Computed values

ordered Mg₀.₂₅Zn₀.₇₅O (Pm) was studied in HSE06@PBE, where its calculated smallest direct gap equals 3.005 eV. Experimentally, Mg0.25Zn0.75O (alloy, P63mc) has a band gap of 3.83 eV (film, optical absorption).
Within CHGNet 0.3.0 (machine-learned potential), ordered Ga₀.₂₅Al₀.₇₅N (P-43m) (under 16 GPa) is found to have a lowest optical phonon at the zone centre (negative if imaginary) of 213.8 cm⁻¹.